DFT results

According to GGA-PBEsol, K2Li2ZrTe4 in C222, no. 21 has a volume of 33.1 Å³ per atom.

At the GGA-PBEsol level, KBrCl2 in R-3m, no. 166 shows a formation energy of -1.12 eV per atom.

At the GGA-PBEsol level, wurtzite-stannite Cu2HgGeS4 shows a formation energy of -0.34 eV per atom.

At the HSE12 level, Co3ZnAl2 in P4/mmm shows an elastic constant C33 of 327.7 GPa, an elastic constant C44 of 156.5 GPa, a Poisson's ratio (Hill average) of 0.215, a longitudinal speed of sound in a polycrystal of 7.153 km/s, a transverse speed of sound in a polycrystal of 4.309 km/s and an elastic Debye temperature of 634.8 K.

At the HISS level, MgCd2S3 in P3m1 (-3% biaxial strain in the (0001) plane) shows a calculated smallest direct gap of 2.886 eV.

At the PET-OMat-S (machine-learned potential) level, CaPdZnGa2 in I-4m2 shows an elastic constant C44 of 10.90 GPa, a Poisson's ratio (Hill average) of 0.402, a longitudinal speed of sound in a polycrystal of 3.751 km/s, a transverse speed of sound in a polycrystal of 1.519 km/s and an elastic Debye temperature of 190.0 K.

According to r²SCAN, Mg3BeN2O in P4/mmm, no. 123 has a volume of 10.2 Å³ per atom.

According to GGA-PBEsol, ZrRhBi in F-43m (-2% biaxial strain in the (001) plane) (remark: without LO-TO splitting) has a highest zone-center phonon of 206 cm⁻¹.

At the r²SCAN level, KNbSe2 in P6_3/mmc, no. 194 shows a calculated band gap of 0.87 eV.

According to rVV10, ZnAt2 in P-3m1, no. 164 has a volume of 35.7 Å³ per atom.

At the r²SCAN+D3(BJ) level, SrRuTeO6 in P312, no. 149 (at a pressure of 5 GPa) shows a largest spin moment on one atom of 1.284 μB.

At the GGA-PBEsol level, MgZnO2 in P4/nmm, no. 129 (+1.5% strain applied along the [100] axis) shows a volume of 9.6 Å³ per atom.

According to r²SCAN, Ge5Si2C in Cmm2, no. 35 (at a pressure of 12 GPa) has a lattice constant a of 7.261 Å, a lattice constant b of 7.300 Å, a lattice constant c of 5.137 Å, a density of 5.261 g/cm³, a mean distance to the nearest neighbour of 2.101 Å and a shortest distance from C to its first shell of neighbours of 1.939 Å.

At the GGA-PBEsol level, Sb3AlP3As in Amm2, no. 38 shows a volume of 20.8 Å³ per atom.

At the HSE06 level, Sc2InN3 in Immm, no. 71 (+1.6% biaxial strain parallel to (010)) shows a calculated smallest direct gap of 2.774 eV.

At the GGA-PBEsol level, LuAlTa2O8 in Imm2, no. 44 shows a lowest optical phonon at the zone centre (negative if imaginary) of 53.08 cm⁻¹, a mean electronic relative permittivity of 4.939, a mean lattice thermal conductivity at 300 K of 4.663 W/(m K), a mean lattice thermal conductivity at 300 K with a single isotope of each element of 4.663 W/(m K) and a long-wavelength refractive index (mean over directions) of 2.222.

At the GGA-PBEsol level, CrAu4 in C2/m, no. 12 (+1.5% biaxial strain parallel to (001)) shows a longest distance from Cr to its first shell of neighbours of 2.896 Å and a strain normal to the (001) plane of -1.840 %.

According to GGA-PBEsol, TiPd2Zn in P4/mmm, no. 123 has a density of states within about 0.2 eV of the Fermi level of 0.933 states/eV per atom, a mean Fermi velocity of 2.670 10⁵ m/s, a Drude plasma energy (mean over directions) of 3.853 eV, a Drude plasma energy (in the basal plane) of 4.292 eV, a Drude plasma energy (along c) of 2.773 eV and a resistivity times mean free path, ρλ (mean over directions) of 10.54 10⁻¹⁶ Ω m².

At the WC level, Cs2KAl3Bi3H3 in R3, no. 146 shows a volume of 28.2 Å³ per atom.

At the MACE-MPA-0 (machine-learned potential) level, HfScAg8 in P4/m, no. 83 shows a shear modulus (Hill average) of 31.10 GPa, a Young's modulus (Hill average) of 84.21 GPa, an elastic constant C11 of 130.2 GPa, an elastic constant C12 of 79.69 GPa, an elastic constant C13 of 84.16 GPa and an elastic constant C33 of 110.8 GPa.

At the rev-vdW-DF2 level, FrRb2Ag3As2 in R-3m, no. 166 shows a volume of 30.6 Å³ per atom.

According to GGA-PBEsol, LiGaGe in F-43m, no. 216 has a volume of 17.5 Å³ per atom. As measured, LiGaGe (P63mc) has a volume of 17.07 Å³/atom (diffraction).

At the GGA-PBEsol level, PdPtAgGa in I4/mmm, no. 139 (+1% biaxial strain parallel to (001)) shows a lowest optical phonon at the zone centre (negative if imaginary) of 82.25 cm⁻¹.

According to HSE06, Y3AlO in Pm-3m, no. 221 has a density of states within about 0.2 eV of the Fermi level of 0.510 states/eV per atom, a shear modulus (Hill average) of 53.42 GPa, a Young's modulus (Hill average) of 133.3 GPa, an elastic constant C11 of 156.1 GPa, an elastic constant C12 of 54.36 GPa and an elastic constant C44 of 55.20 GPa.